DFT results

Formula	Space group	Case	Method	Remark	Calculated band gap [eV]	observed
ScTiO3	Cc	-	r2SCAN+U	-	1.29	-
K2MgPb	Cmcm	-	r2SCAN	-	0.09	-
NaZnAs	P-6m2	-	HSE06	-	0.85	-
LiMgPO4	R3	start: r²SCAN	GW (G0W0 from r2SCAN)	-	8.87	-
double perovskite Cs2AgAsBr6	-	-	r2SCAN	-	0.99	-
K2HgIn2O5	P-1	-	HSE06	-	3.10	-
rock-salt CsF	Fm-3m	-	HSE06	-	7.26	band gap = 9.9 eV
CsKGe2I6	Fm-3m	non-spin-polarized	r2SCAN	-	0.54	-
Na3AgO2	Ibam	-	HSE06	-	2.27	-
LiMnP	Pnma	-	HSE06	-	1.45	-
AgNbCl6	R-3	start: r²SCAN	GW (G0W0 from r2SCAN)	-	2.62	-
Zr6NiSb2	P-62m	-	r2SCAN	-	0.00	-
BeHfF6	Fm-3m	-	HSE06	-	9.72	-
La2WH6	Fm-3m	-	r2SCANh	-	0.50	-
Li3Ni2Ga3	I-42d	-	PBE	-	0.00	-
TcMnAs	P-62m	-	r2SCAN	-	0.00	-
KSn	C2/c	-	HSE06	-	1.12	-
NaBiO2	C2/c	-	HSE06	-	1.88	-
chalcopyrite CdSiAs2	-	-	r2SCANh	-	1.61	band gap = 1.55 eV (chalcopyrite, at Γ)
Ba2LaBiO6	R-3	-	HSE06+D3	-	3.94	Ba2LaBiO6 (phase not stated): optical gap = 1.77 eV (powder, diffuse reflectance)
Sc2BPS6	R3	-	evGW0	-	3.06	-
Rb2GeS3	C2/m	-	HSE06	-	3.39	-
CrSi2	Cccm	non-spin-polarized	r2SCAN	-	0.32	CrSi2 (P6222): band gap = 0.3 eV (approximate value)
LiV2O5	P4/nmm	-	r2SCAN+U	-	1.74	-
Lu2HfO5	C2/c	-	r2SCAN	-	5.07	-
K2S2O7	P1	-	r2SCAN	-	6.11	-
rhombohedral CsGeCl3	-	start: r²SCAN	GW (G0W0 from r2SCAN)	-	3.39	-
AgCl	P3m1	-	HSE06	-	0.92	AgCl (Fm-3m): band gap = 3.25 eV (0 K, indirect)
Rh4As3Te5	R3	-	r2SCAN	-	0.00	-
CsAuI2	I-42m	-	HSE06	-	3.50	-
Pm2MgO4	Pbam	-	HSE06	4f levels left out	3.86	-
PdSe2Cl6	P-1	-	HSE06	-	2.67	-